Computed values

Q: What does harmonic phonons (r2SCAN+U, with PBEsol+U's Born charges) give for Li2CrO3 in C2/m, No. 12?
A: The minimum Γ-point optical phonon frequency using r2SCAN with a Hubbard U correction (imaginary modes negative) is 182 cm-1, the max. phonon frequency at q = 0 (r2SCAN+U, without NAC) is 663 cm-1, the lowest vibrational frequency among modes that double the unit cell (r2SCAN with Hubbard U, negative for an unstable mode) is 88 cm-1, the r2SCAN+U most negative phonon frequency (0 if no imaginary modes) is 0 cm-1, the phonon ω_max (r2SCAN+U) is 733 cm-1 and the centroid of the r2SCAN+U phonon DOS is 403 cm-1.

Q: What does harmonic phonons (r2SCAN+U, with PBEsol+U's Born charges) give for Ac2MnO4 in P42/ncm (element: O)?
A: The minimum Γ-point optical phonon frequency using r2SCAN with a Hubbard U correction (imaginary modes negative) is 56 cm-1, the max. phonon frequency at q = 0 (r2SCAN+U, without NAC) is 634 cm-1, the lowest vibrational frequency among modes that double the unit cell (r2SCAN with Hubbard U, negative for an unstable mode) is 21 cm-1, the r2SCAN+U most negative phonon frequency (0 if no imaginary modes) is 0 cm-1, the phonon ω_max (r2SCAN+U) is 634 cm-1 and the centroid of the r2SCAN+U phonon DOS is 237 cm-1.

Q: What does harmonic phonons (r2SCAN+U+rVV10, with PBEsol+U's Born charges) give for CuCo4O5 in P-1, No. 2?
A: The minimum Γ-point optical phonon frequency using r2SCAN with a Hubbard U correction (imaginary modes negative) is 132 cm-1, the max. phonon frequency at q = 0 (r2SCAN+U, without NAC) is 524 cm-1, the lowest vibrational frequency among modes that double the unit cell (r2SCAN with Hubbard U, negative for an unstable mode) is 78 cm-1, the r2SCAN+U most negative phonon frequency (0 if no imaginary modes) is 0 cm-1, the phonon ω_max (r2SCAN+U) is 557 cm-1 and the centroid of the r2SCAN+U phonon DOS is 297 cm-1.

Task: estimate the r2SCAN+U, harmonic result for V2O5 (divanadium pentoxide) in P4_2/m, No. 84.
Answer: minimum Γ-point optical phonon frequency using r2SCAN with a Hubbard U correction (imaginary modes negative) 90 cm-1, max. phonon frequency at q = 0 (r2SCAN+U, without NAC) 1117 cm-1, lowest vibrational frequency among modes that double the unit cell (r2SCAN with Hubbard U, negative for an unstable mode) 57 cm-1, r2SCAN+U most negative phonon frequency (0 if no imaginary modes) 0 cm-1, phonon ω_max (r2SCAN+U) 1125 cm-1 and centroid of the r2SCAN+U phonon DOS 422 cm-1
Experiment gives V2O5 (Pmmn) a highest zone-centre phonon of 992 cm⁻¹ (Raman spectroscopy).